Computed values

Crystal  Symmetry  System  Functional  Remark  Result  experiment
alpha-silicon nitride  -  biaxially strained by -3.6% in the (0001) plane, cell otherwise fixed  PBEsol  without LO-TO splitting  maximum zone-center phonon frequency (no LO-TO splitting) 1100 cm⁻¹  unstrained Si3N4 (P31c): highest zone-centre phonon 1034 cm⁻¹ (powder, Raman spectroscopy at room temperature)
C1 Ge2 La1 Mn2  #123  -  PBEsol  -  density of states within about 0.2 eV of the Fermi energy 0.698 states/eV per atom; spin polarization near the Fermi level -11.50 %; maximum local spin moment 0.540 μB  -